Crystal	Case	Method	Remark	Highest zone-center phonon [cm⁻¹]	measured
2H-WSe2	at a pressure of 2 GPa	GFN1-xTB (tight binding)	without LO-TO splitting	316	WSe2 (P63/mmc) at ambient pressure: highest zone-centre phonon 310 cm⁻¹ (resonant Raman scattering)